First-principles data

| formula | symmetry | system | method | result | experiment |
|---|---|---|---|---|---|
| Mn$_{3}$CrS$_{6}$ (11$\bar{2}$6) | R$\bar{3}$ | - | r2SCAN | ΔE$_{ads}$ of undissociated H$_{2}$ at the r²SCAN level -0.14 eV | - |
| Al$_{2}$SnO$_{5}$ | Cmcm | interstitial Ni atom | r2SCAN, against HSE06's band edges | donor level below the CBM 1.05 eV; acceptor level above the VBM 4.83 eV; trap depth of the deepest defect level, relative to the nearest band edge 2.10 eV | - |
| CdZn$_{3}$Se$_{4}$ | P$\bar{4}$3m | - | r2SCAN | calculated bandgap 1.6 eV | CdZn3Se4 (alloy, F-43m): band gap = 2.46 eV (film, 15 K, photoluminescence) |
| Ba3La8PdF32 | P1 | - | PBE0 | calculated minimum vertical gap between the valence and conduction bands 4.69 eV; crystallographic density D$_{x}$ 5.69 g/cc; signed distance to the hull of all other phases (positive above) 52 meV atom⁻¹ | - |